Formula  Symmetry  Case  Theory  Remark  V/N [Å3/atom]  experiment
Pt2CuGa  P4/mmm  -  r2SCAN meta-GGA  -  14.0  -
BaZnCu2P2  P-3m1  -  DFT (PBEsol)  -  17.4  -
Ba2AlNbO6  Fm-3m  +2% biaxial strain in the (111) plane  HSE06 hybrid DFT  -  12.9  -
Sc4Au3Cu  P4/mmm  +1.5% biaxial strain in the (001) plane  r2SCAN meta-GGA  -  19.1  -
Zr4GaSiC2  P-6m2  -1.2% biaxial strain in the (10-10) plane  DFT (PBEsol)  -  16.0  -
C4Cl6  C2/m  at 3 GPa  PET-MAD-S 1.6+D3(BJ) (machine-learned potential)  -  18.8  -
MnFe2Al4  R-3m  -  DFT (PBEsol)  -  13.2  -
cubic BaZrO3  Pm-3m  -1% biaxial strain in the (110) plane  SevenNet-l3i5+D3(BJ) (machine-learned potential)  -  15.0  unstrained BaZrO3 (Pm-3m): volume 14.73 Å³/atom (diffraction)
hexagonal Pd2Si  -  -0.75% uniaxial strain along [11-20]  HSE06 hybrid DFT  -  14.0  unstrained Pd2Si (P-62m): volume 13.94 Å³/atom (diffraction)
Zr2SnSSe5  Cm  +0.8% biaxial strain in the (001) plane  r2SCAN+D3(BJ)  -  26.0  -
Sc2S  P63mc  -  MACE-MPA-0 (machine-learned potential)  -  20.8  -
MoWAl10  P312  -  DFT (PBEsol)  -  15.1  -
Al2SeSCl2  Pm  +1.2% uniaxial strain along [010]  PET-OMAD-S+D3(BJ) (machine-learned potential)  -  23.4  -
Ta3W2  I4/mmm  -  DFT (PBEsol)  -  16.7  -
PbZn3SSe3  Pmm2  +1.5% uniaxial strain along [010]  HSE06 hybrid DFT  -  25.6  -
WMn4Al  F-43m  -  r2SCAN meta-GGA  doubtful  12.4  -